Simulation summary

formula  space group  system  functional  remark  result  expt.
Ti6TeS  C2/m  2 + 2 superlattice  r²SCAN  -  DOS near EF (about ±0.4 eV) 0.819 states/eV per atom  -
Mn3Fe3Co2  Pmm2  (1,1) superlattice  r²SCAN  -  enthalpy of formation 0.5 eV/atom  -
TaTiW2  Pmmm  (3,3) superlattice  PET-MAD-S 1.6 (machine-learned potential)  -  G_VRH 37.94 GPa; Hill Young's modulus EH 106.8 GPa; ν_VRH 0.408; vL (polycrystal) 4.021 km s⁻¹; transverse elastic wave velocity in the polycrystal 1.588 km s⁻¹; elastic Debye temperature θD 210.6 K  -
Pt2Co3Cu3  R-3m  (1,1) superlattice  r²SCAN  -  magnetization M 0.8 Bohr magnetons per atom  -
Nb2Mo4Co3Ru3  Pmm2  (2,2) superlattice  PBEsol  -  crystallographic density Dx 10.46 g/cm³; mean NN distance 2.630 Å; unit cell dimension a 2.761 Å; b 12.99 Å; c-axis lattice parameter 9.293 Å; average nearest-neighbor distance around Ru (CN = 12) 2.719 Å  -
MoFe3  Cmcm  -  r²SCAN  doubtful  enthalpy of formation 0.1 eV/atom  -
ScNi  Pm-3m  -  WC+SOC  -  calculated bandgap energy 0.0 eV  -
fcc nickel  -  -  PBEsol+SOC  -  magnetization M 0.6 Bohr magnetons per atom  saturation moment per atom = 0.61 μB (fcc, 0 K)
scheelite-type BaWO4  I41/a  -  r²SCAN  -  unit cell dimension a 5.653 Å; c-axis lattice parameter 12.66 Å; crystallographic density Dx 6.322 g/cm³; mean NN distance 1.952 Å; average nearest-neighbor distance around W (CN = 4) 1.794 Å  a = 5.6, c = 12.639 Å (H0_4 type, tetragonal, X-ray diffraction), density = 6.4 g/cm³ (tetragonal)
W4Ni  I4/m  -  r²SCAN  -  DOS near EF (about ±0.4 eV) 0.851 states/eV per atom  -
MnPtNi6  P4/mmm  (1,1) superlattice  HSE06  doubtful: it includes the strain energy of another functional's geometry  enthalpy of formation -0.2 eV/atom  -
HfZrSiGeSe8  P2  2 + 2 superlattice  r²SCAN  -  crystallographic density Dx 6.157 g/cm³; mean NN distance 2.430 Å; unit cell dimension a 6.221 Å; b 13.96 Å; c-axis lattice parameter 6.223 Å; conventional unit cell angle β 90.06 degrees  -
TaNbGaC  Pm  (1,1) superlattice  PET-MAD-S 1.6 (machine-learned potential)  -  enthalpy of formation -0.6 eV/atom  -
W2IrPt  Pmm2  (3,3) superlattice  r²SCAN  -  enthalpy of formation -0.3 eV/atom  -
Mg2YLuAu4Zn4  P2/c  2 + 2 superlattice  r²SCAN  -  DOS near EF (about ±0.4 eV) 0.409 states/eV per atom  -
YLuBiO2  Cmmm  (1,1) superlattice  r²SCAN  doubtful  reflectance R at λ = 589 nm 7.983 %; refractive index n (λ = 589 nm) 1.780; optical extinction coefficient at a wavelength of 589 nm 0.094  -
Zn2C  Fm-3m  -  PBEsol+D3  -  enthalpy of formation 0.6 eV/atom  -
Hf4GaSn  P4/mcc  (1,1) superlattice  PET-MAD-S 1.6 (machine-learned potential)  -  enthalpy of formation -0.4 eV/atom  -
K2TaNbO6  R3m  (1,1) superlattice  r²SCAN  doubtful  directionally averaged hole effective mass (harmonic mean) 1.484 m_0  -
VMoC2  P3m1  (2,2) superlattice  PBEsol  -  DOS near EF (about ±0.4 eV) 0.634 states/eV per atom  -
Fe6ScAlN  P4/mmm  (2,2) superlattice  PBEsol  -  crystallographic density Dx 6.964 g/cm³; mean NN distance 2.183 Å; unit cell dimension a 3.746 Å; c-axis lattice parameter 14.31 Å; average nearest-neighbor distance around Sc (CN = 12) 2.670 Å; average nearest-neighbor distance around Al (CN = 12) 2.555 Å  -
InP  P42/mnm  -  PBEsol  -  volume 27 Å3/atom  InP (F-43m): volume = 25.27 Å³/atom (diffraction)
Fe2NiAl  F-43m  -  PBEsol+DMFT  -  largest screened d-shell local moment in the paramagnetic phase 2.304 μB; largest unscreened (instantaneous) d-shell local moment 2.599 μB  -
Ba2Zn  I4/mmm  -  r²SCAN  -  enthalpy of formation -0.2 eV/atom  -
CdSiAsP  P-4  2 + 2 superlattice  r²SCAN  -  volume 23 Å3/atom  -
Sn (tin)  P6/mmm  -  HSE06  -  calculated bandgap energy 0.0 eV  Sn (α, Fd-3m): band gap = 0.0 eV (300 K)
Cd3Hg3S4Se2  P1  (1,1) superlattice  PET-MAD-S 1.6 (machine-learned potential)  -  B0 53 GPa  -
PbS2  Pnnm  -  LDA  -  median photon energy hν for optical transitions 3.126 eV  -
Fe2CoGa  F-43m  -  LAK  -  magnetization M 1.8 Bohr magnetons per atom  Fe2CoGa (L2_1, Fm-3m): saturation moment per atom = 1.27 μB
VMoWSi3C6  P3m1  (1,1) superlattice  LDA  -  DOS near EF (about ±0.4 eV) 0.444 states/eV per atom  -
Ti2AlO  P63/mmc  -  r2SCAN+D3(BJ)  -  enthalpy of formation -1.6 eV/atom  -
La2Au8InAg  P-4m2  (2,2) superlattice  HSE06  -  calculated bandgap energy 0.0 eV  -